When Ag substituting for Au (2-fold site) in Au2P3 [C2/m] (1 in 12) is calculated with DFT (PBE), the lattice parameter a is 5.975 Å, the b lattice parameter is 14.63 Å, the lattice constant c is 4.764 Å and the relative change in volume per atom is 0.043 %.

We ran MACE-MPA-0+D3(BJ) (machine-learned potential) on SnGe2S5O [P1] and found that its formation energy is -0.5 eV atom⁻¹.

We ran DFT-LDA on Ga_Ge (next to 1 Ge and 3 Si) in rhombohedral ordered Ge0.75Si0.25 [R3m] (1 in 21) (remark: doubtful) and found that its substitution energy is 0.4 eV.

We ran DFT (PBEsol) on neutral Va_C (next to 4 Ta and 2 V) in tetragonal TaVC2 [P4/mmm] (32-atom cell) and found that its average outward displacement of the defect's nearest neighbors is 0.093 Å and its maximum host-atom displacement is 0.134 Å.

We ran PET-OMAD-S (machine-learned potential) on the (11-20) LiNbO3-type zinc metagermanate surface [R3c] (7.5 Å film) and found that its surface formation energy is 1.2 J/m2.

When neutral v_Ga in tetragonal digallium pentatelluride [I4/m] (28-atom cell, Te-rich) is calculated with PBEsol+D3 (remark: doubtful: it includes the strain energy of another functional's geometry), the formation energy is 2.4 eV.

When rhombohedral AlInScYO6 [R3] is calculated with SCAN, the volume is 12 Å³ per atom.

We ran DFT (PBEsol) on trigonal ordered ZnS0.75Se0.25 [P3m1] and found that its computed maximum bandgap in the neighbourhood of the Fermi energy is 1.565 eV and its computed energy separation between the highest filled and lowest empty states is 1.565 eV.

When the (11-20) surface of GeSi4C [P3m1] (5.4 Å film) is calculated with DFT (PBEsol), the surface formation energy is 0.8 J/m2.

When cubic hafnium silicate [F-43m] is calculated with DFT (PBE), the computed maximum bandgap in the neighbourhood of the Fermi energy is 4.753 eV and the computed energy separation between the highest filled and lowest empty states is 4.753 eV. In the lab, HfSiO4 (amorphous) shows a band gap of 6.0 eV.

We ran PBE+D3(BJ) on a two-dimensional (2D) nanosheet of hexagonal ordered In0.5Ga0.5Se [P6_3mc] (2 layers) and found that its energy of cleavage is 0.3 J/m2.

When the (101) tetragonal Ni2SrAs2 surface [I4/mmm] (11.6 Å film) is calculated with DFT (PBE), the computed bandgap energy is 0.0 eV. Experiment gives bulk Ni2SrAs2 (I4/mmm) a band gap of 0 eV (a metal, no gap).